Compound & Space group & System & observed & Functional & Result \\
\hline
nickel monosilicide & #59 & - & NiSi (Pnma): volume 12.15 Å³/atom (diffraction) & MS-B86bl & volume 11.4 Å³ per atom \\
Li₂Pd₅Sb & #139 & - & - & DFT-PBEsol & density 9.728 g/cm³; mean distance to the nearest neighbour 2.599 Å; lattice constant a 4.148 Å; lattice constant c 13.25 Å; mean distance from the Li site to its 12 nearest neighbours 2.682 Å \\
Pb₂Y & #141 & - & - & DFT-r2SCAN & density 8.926 g/cm³; mean distance to the nearest neighbour 3.148 Å; lattice constant a 4.204 Å; lattice constant c 21.19 Å; mean distance from the Pb site to its 3 nearest neighbours 3.062 Å \\
Ir4As4TeS3 & R3 & - & - & DFT-HSE06 & onset of strong absorption (10 per μm) 2.776 eV; reflectance at 589 nm 34.85 %; refractive index at 589 nm 3.883; extinction coefficient at 589 nm 0.000; refractive index at 193 nm 2.420; extinction coefficient at 193 nm 2.615 \\
Pb₃Te₂Br₂ & #12 & -1.5% biaxial strain in the (001) plane & - & DFT-r2SCAN & lattice constant a 14.94 Å; lattice constant b 4.510 Å; lattice constant c 7.992 Å; density 6.582 g/cm³; mean distance to the nearest neighbour 3.086 Å; shortest distance from Pb to its first shell of neighbours 3.046 Å \\
AlCu₅Ru & #160 & - & - & DFT-HSE06 & volume 12.7 Å³ per atom \\
Nb2CrMn3Ni6 & C2/m & on the lattice of Nb2CrMn3Ru6 & - & DFT-r2SCAN & magnetic moment 1.55 μB per atom \\
B₃Al₃As₂Sb₄ & #156 & - & - & DFT-r2SCAN & density of states within about 0.4 eV of the Fermi level 0.153 states/eV per atom; shear modulus (Hill average) 38.30 GPa; Young's modulus (Hill average) 97.17 GPa; elastic constant C11 107.2 GPa; elastic constant C12 45.03 GPa; elastic constant C13 35.17 GPa \\
BaPb & P-1 & - & - & optPBE-vdW & volume 38.8 Å³ per atom \\
TiSTe & #24 & - & - & AM05 & electron effective mass 1.25 electron masses \\
CrZr2NbN4 & C2/m & - & - & DFT-PBEsol & calculated band gap 0.00 eV \\
Au₉MnNb₂ & #123 & - & - & optPBE-vdW & density of states within about 0.4 eV of the Fermi level 1.312 states/eV per atom; spin polarisation near the Fermi level -13.30 %; largest spin moment on one atom 4.153 μB \\